Calculated properties

We ran vdW-DF2 on a two-dimensional structure of ε-InSe (number of layers: 1) and found that its ionisation energy is 6.1 eV.
We ran DFT (PBE) on a (101̄0)-oriented PbCdTe₂ surface (R3̄m) (film 7.8 angstroms in thickness) and found that its ionisation energy is 4.9 eV.
We ran DFT (PBEsol) on a (112̄0)-oriented MgCdSTe surface (R3m) (film 6.5 angstroms in thickness) and found that its ionisation energy is 5.7 eV.
When a (0 1 0)-oriented Ga₃As₂Sb surface (Imm2) (film 12.3 angstroms in thickness) is calculated with PW91, the ionisation energy is 4.6 eV.
We ran PBE0@PBE on a (112̄0)-oriented Sr₂F₃Cl surface (R3m) (film 6.3 angstroms in thickness) and found that its ionisation energy is 7.7 eV.
When a two-dimensional structure of brucite H₂MgO₂ (4 layers thick) is calculated with DFT (LDA), the ionisation energy is 4.6 eV.
We ran DFT (PBEsol) on the (11-20) surface of CuAgBr2 (R3m) (6.1 Å film) and found that its ionisation energy is 5.5 eV.
When the (001) surface of rock-salt SrS (Fm-3m) (8.9 Å film) is calculated with DFT (PBEsol), the ionisation energy is 4.5 eV.
When the (10-10) surface of wurtzite AlP (P63mc) (16.8 Å film) is calculated with hybrid DFT (HSE06), the ionisation energy is 6.1 eV.
When a (112̄0)-oriented Sn₂PbSeTe₂ surface (P3m1) (film 4.4 angstroms in thickness) is calculated with DFT (PBEsol), the ionisation energy is 4.6 eV.
When a (0 0 1)-oriented orthorhombic BaF₂ surface (film 4.0 angstroms in thickness) is calculated with HSE03, the ionisation energy is 9.0 eV.
When a (0 1 0)-oriented orthorhombic CaCl₂ surface (Pnnm) (film 13.0 angstroms in thickness) is calculated with DFT (r2SCAN), the ionisation energy is 8.1 eV.
When the (110) surface of tetragonal zircon BiVO4 (I41/amd) (5.2 Å film) is calculated with PW91, the ionisation energy is 7.7 eV.
When a substitutional P impurity at the S site (PS) in a sheet of InS (12.5% P doping) is calculated with hybrid DFT (HSE06) (remark: doubtful), the ionisation energy is 6.6 eV.
When a (112̄0)-oriented Hg₂PBr surface (R3m) (film 6.5 angstroms in thickness) is calculated with DFT (PBE), the ionisation energy is 5.8 eV.
Measurements on WS2 (R3m) find an ionisation energy of 5.74 eV (film, 1 layer). We ran PBE+D3(BJ) on a sheet of WS2 (P63/mmc) (4 layers) and found that its ionisation energy is 5.1 eV.